formula	space group	method	K$_0$ [GPa]	experimental value
orthorhombic BaV$_2$O$_6$·H$_2$O	P2$_1$2$_1$2$_1$, no. 19	r²SCAN0	35	-
hexagonal Mn$_3$Sn	P6$_3$/mmc, no. 194	vdW-DF3-opt2	128	bulk modulus = 64.5 GPa (hexagonal kagome, antiferromagnetic, single crystal, 300 K, resonant ultrasound spectroscopy)
rhombohedral dicalcium nitride	R$\bar{3}$m, no. 166	r²SCAN0	37	bulk modulus = 45 GPa (synchrotron powder XRD in a diamond-anvil cell at room temperature)
rocksalt hafnium monocarbide	Fm$\bar{3}$m, no. 225	optB88-vdW	244	bulk modulus = 241 GPa (298 K)